Calculations on GaInSe2 (space group Imm2, No. 44) with SevenNet-l3i5+D3(BJ) (machine-learned potential) yield a volume of 27.1 Å³ per atom. With DFT-r2SCAN, we obtain for WV2Si3Ge3 (space group C2, No. 5) a formation energy of -0.18 eV per atom. Calculations on the Bi_{V} defect in scheelite lutetium orthovanadate (substituted fraction x = 1/4) with r²SCAN50 yield a calculated widest gap near the Fermi level of 7.620 eV and a calculated gap between filled and empty levels of 7.620 eV. Measurements on undoped LuVO4 (I41/amd) find a band gap of 3.79 eV (normal-incidence reflectance maximum). With DFT-r2SCAN, we obtain for the Co2CaSi2N(100) surface (space group I4/mmm, No. 139) (t_film = 3.7 Å) a surface energy of 1.80 J/m². With PET-OMAD-S (machine-learned potential), we obtain for the neutral Ti_{Al} defect in AlTi2C (space group R-3m, No. 166) (vs. pure elements, 28 atoms/cell) a formation energy of 0.90 eV. Calculations on the S_{Se} defect (5-fold site) in Y6CaSe8 (space group Fm-3m, No. 225) (with 6.25% sulfur) with r²SCAN+SOC (remark: doubtful) yield a density of states within about 0.4 eV of the Fermi level of 0.325 states/eV per atom. With DFT-HSE06, we obtain for Ti5Si (space group R32) (remark: doubtful: it includes the strain energy of another functional's geometry) a formation energy of -0.32 eV per atom. Calculations on CoFeTa4 (space group I422, No. 97) with HISS yield a density of states within about 0.4 eV of the Fermi level of 0.630 states/eV per atom.